Computed values

Calculations on PtRh$_{2}$O$_{4}$ (space group P2/m) with r2SCAN yield a net moment of 0.00 μB per atom.
With PBE0, we obtain for BPO4 (space group C2221) a volume of 10.5 Å³ per atom. Experimentally, BPO4 (P3121) has a volume of 9.48 Å³/atom (diffraction).